Simulation summary

| Formula | Space group | System | experiment | Functional | Remark | Result |
|---|---|---|---|---|---|---|
| ZnCd2S2Se | Imm2 | - | - | DFT (LDA) | - | calculated Eg^dir 0.792 eV |
| Al3P2As | P3m1 | - | - | DFT-PBE | - | ε(0) 10.8 |
| Fe5SbO8 | C2 | - | - | PBE+U | - | average volume per atom 12.1 Å3/atom |
| GaN | - | biaxial ε∥ = +2.4%, (0001) plane | unstrained GaN (P63mc): highest zone-centre phonon 692 cm⁻¹ (300 K, inelastic x-ray scattering) | Stillinger-Weber (force field) | without LO-TO splitting | highest Γ-point phonon frequency 842 cm-1 |
| SnGe2Si3N8 | Pm | biaxial ε∥ = +2.4%, (010) plane | - | HSE06@PBE | - | calculated Eg 3.24 eV |
| ZrFeAgO4 | Pnma | - | - | PBE+U | - | average volume per atom 12.9 Å3/atom |
| RuHfSr2O6 | C2/m | +1% (100) biaxial strain, out-of-plane dimension fixed | - | DFT-PBEsol | - | density of electronic states g(E) within roughly 0.2 eV on either side of the Fermi level 0.273 states/eV per atom; spin polarisation of the electronic states near the Fermi level -94.15 %; largest local magnetic moment (spin contribution) 1.385 Bohr magnetons; energy difference ΔE with respect to the unstrained lattice 3.275 meV per atom; mean in-plane stress σ∥ (positive = tensile) 4.416 GPa |
| Ni3CoHf2Si4 | C222 | biaxial ε∥ = +1.5%, (001) plane | - | DFT-PBE | - | density of electronic states g(E) within roughly 0.2 eV on either side of the Fermi level 0.567 states/eV per atom; spin polarisation of the electronic states near the Fermi level 4.10 %; largest local magnetic moment (spin contribution) 0.588 Bohr magnetons; energy difference ΔE with respect to the unstrained lattice 5.926 meV per atom; mean in-plane stress σ∥ (positive = tensile) 4.718 GPa |
| Al2SeS | - | 2D sheet | - | HSE06@PBE | doubtful | EA 3.73 eV |
| MoWO6 | P4/mmm | external pressure of 8 GPa | - | DFT-r2SCAN | - | unit cell dimension a 3.762 Å; c-axis length 7.524 Å; density 5.860 g/cm^3; mean NN distance 1.879 Å; shortest Mo nearest-neighbour distance 1.875 Å; longest Mo–neighbour distance in the first coordination sphere 1.881 Å |
| Sn3Pb3C4Ge2 | P3m1 | - | - | DFT-r2SCAN | - | density of electronic states g(E) within roughly 0.4 eV on either side of the Fermi level 0.191 states/eV per atom |
| FeSe | - | sheet, +1% biaxial strain in its plane | - | DFT-PBEsol | doubtful | density of electronic states g(E) within roughly 0.2 eV on either side of the Fermi level 0.679 states/eV per atom; energy difference ΔE with respect to the unstrained lattice 1.677 meV per atom; avg. in-plane σ2D (tension > 0) 0.838 N/m |
| SnCu2Ag | Pm | uniaxial strain ε = +1.6% along [010] | - | DFT-r2SCAN | - | density of electronic states g(E) within roughly 0.2 eV on either side of the Fermi level 0.235 states/eV per atom; energy difference ΔE with respect to the unstrained lattice 1.165 meV per atom; σ (uniaxial, tension positive) 1.224 GPa |
| MoNbHf2Si4 | Pmmm | - | - | TPSS | doubtful: it includes the strain energy of another functional's geometry | formation energy per atom -0.32 eV/atom |
| Fe2TmSiC | Cmcm | - | - | DFT-PBE | - | average volume per atom 12.9 Å3/atom |
| SnTiBiLiO6 | R3 | uniaxial strain ε = +0.75% along [11-20] | - | DFT-r2SCAN | - | energy difference ΔE with respect to the unstrained lattice 0.035 meV per atom; σ (uniaxial, tension positive) 0.166 GPa |
| As2Se3 | - | sheet | - | PBE0@PBE | - | ionization potential 5.89 eV |
| Mo2SeTe3 | Pm | +2% biaxial strain in the (001) plane, other dimensions held | - | rev-vdW-DF2 | - | calculated Eg 0.00 eV |
| FeAgGa2 | Amm2 | - | - | MACE-MPA-0 (machine-learned potential) | - | lowest zone-center optical phonon frequency (negative if imaginary) 46.87 cm-1 |
| Ta2ZnSn | Pmmm | - | - | DFT-PBE | doubtful | average vF 4.358 10⁵ m/s |
| rocksalt CsI | - | - | CsI (Pm-3m): highest zone-centre phonon 63.71 cm⁻¹ (measured phonon dispersion) | DFT-PBEsol | without LO-TO splitting | highest Γ-point phonon frequency 62 cm-1 |
| Cu2Ni2Co | I4/mmm | - | - | vdW-DF-C09 | - | magnetic moment 0.49 μ_B/atom |
| HfWSSe3 | P3m1 | - | - | PBE+D3(BJ) | - | density of electronic states g(E) within roughly 0.2 eV on either side of the Fermi level 0.192 states/eV per atom |
| wurtzite MgTe | - | uniaxial strain ε = +0.8% along [0001] | unstrained MgTe (β, wurtzite, P63mc): band gap 3.49 eV (direct) | HSE06@PBE | - | calculated Eg^dir 3.100 eV |